DFT results

According to PET-OMAD-S (machine-learned potential), tetragonal LiAlO₂ [P4₁2₁2, No. 92] (under biaxial strain of -0.5% in the (001) plane) has a total energy per atom referenced to zero strain of 0.248 meV atom⁻¹ and an average in-plane stress (tensile positive) of -0.754 GPa.
At the PBE level, orthorhombic RbAuSe [Cmcm, No. 63] (under +4.5% shear between [001] and [010]) shows a total energy per atom referenced to zero strain of 1.658 meV atom⁻¹ and a tangential stress of 0.329 GPa.
According to LDA, hexagonal ZrBeSi [P6₃/mmc, No. 194] (under biaxial strain of -1% in the (112̄0) plane) has a total energy per atom referenced to zero strain of 3.013 meV atom⁻¹ and an average in-plane stress (tensile positive) of -3.566 GPa.
According to PBE, tetragonal TbRhSi₃ [I4mm, No. 107] (ε_biax = +1.5% in the (001) plane, all other strains zero) has an average nearest-neighbor distance of 2.513 Å, a shortest Si–neighbor distance in the first coordination shell of 2.353 Å and a longest Si–X distance (X = first-shell neighbor) of 2.586 Å.
According to PBEsol, a free-standing 2D crystal of W₃S₅Se (uniaxially strained by +2.25% along a shortest lattice vector) (remark: doubtful) has a VBM depth below vacuum of 5.5 eV.
According to PBE, cubic Li₂CdPb [Fm3̄m, No. 225] has a volume per atom of 20 Å³ per atom. In the lab, it shows a volume of 18.71 Å³/atom (diffraction).
At the revPBE level, PbGe [F-43m] (+2.25% biaxial strain in the (110) plane, other dimensions held) shows an electronic density of states near the Fermi level (within about 0.2 eV) of 0.219 states/eV per atom and a mean Fermi speed of 7.471 10⁵ m/s.
According to PBEsol, tetragonal ScTaO₄ [P4̄m2, No. 115] (keeping the VTaO₄ lattice) has a calculated smallest valence-to-conduction band gap at the same k-point of 2.999 eV.
At the SevenNet-0+D3(BJ) (machine-learned potential) level, triclinic ordered Sb₂Se₀.₅Te₂.₅ [P1, No. 1] (under biaxial strain of -0.5% in the (010) plane) shows a total energy per atom referenced to zero strain of 0.207 meV atom⁻¹ and an average in-plane stress (tensile positive) of -0.221 GPa.
At the PET-OMAD-S (machine-learned potential) level, hexagonal ordered Ta₀.₂₅Nb₀.₇₅N [P6̄m2, No. 187] (under uniaxial strain of +1.5% in the [0001] direction) shows a volume per atom of 11 Å³ per atom.
At the PBE level, rhombohedral ScInAl₂O₆ [R3, No. 146] shows an average electron effective mass of 0.42 m_e.
At the rVV10 level, hexagonal BP [P6₃/mmc, No. 194] shows a volume per atom of 17 Å³ per atom. Experiment gives BP (F-43m) a volume of 11.68 Å³/atom (diffraction).
At the LDA level, tetragonal Fe₄Co₃Pd [P4/mmm, No. 123] (33% unlike-species pairs, P4/mmm ordering) (remark: doubtful) shows an electronic density of states near the Fermi level (within about 0.4 eV) of 1.149 states/eV per atom.
At the PET-MAD-S 1.6 (machine-learned potential) level, TiWO5 [Pm] (-2.4% uniaxial strain along [001]) shows a volume per atom of 12 Å³ per atom.
At the PBEsol level, orthorhombic ordered Zr₀.₅Ti₀.₅MoSi₂ [Pmm2, No. 25] (remark: doubtful: it includes the strain energy of another functional's geometry) shows an enthalpy of formation of -0.4 eV per atom.
At the r2SCAN level, cubic Zn₃P₂ [Pn3̄m, No. 224] (keeping the Zn₃As₂ lattice) shows an average nearest-neighbor distance of 2.536 Å and a mean distance between the phosphorus site and the 6 closest atoms of 2.536 Å.
According to RPBE, a free-standing 2D crystal of Sb₂Se₃ has a VBM depth below vacuum of 5.1 eV.
According to PBE, tetragonal CaAl₂HfO₆ [P4/mmm, No. 123] (at 6 gigapascals) has a calculated smallest valence-to-conduction band gap at the same k-point of 2.909 eV.
According to PBE, AuCu9Ga2 [P3m1] (+1.6% biaxial strain in the (0001) plane) has a volume per atom of 14 Å³ per atom.
According to PBE0@PBE, GeBiSb3Te7 [P3m1] (+1.5% biaxial strain in the (0001) plane) (remark: doubtful: the step to a band edge, which was taken from another method's bands, may not hold here) has a calculated smallest valence-to-conduction band gap at the same k-point of 0.709 eV.
At the PBE level, antiperovskite Fe₃GaN (ferromagnetic (111) planes stacked antiferromagnetically) shows a calculated density of 7.661 g/cc and an average nearest-neighbor distance of 2.050 Å.
At the PBE level, SnSi3 [C2] shows a volume per atom of 21 Å³ per atom.
At the optB88-vdW level, Mo2V2S7Se [Pm] shows an electronic density of states near the Fermi level (within about 0.4 eV) of 0.336 states/eV per atom, a spin polarization P close to the Fermi level of -16.13 % and a highest spin magnetic moment among all atomic sites of 0.565 μB.
According to PBE, Rb2WCl6 [Fm-3m] has a volume per atom of 29 Å³ per atom. As measured, it has a volume of 27.42 Å³/atom (293 K, diffraction).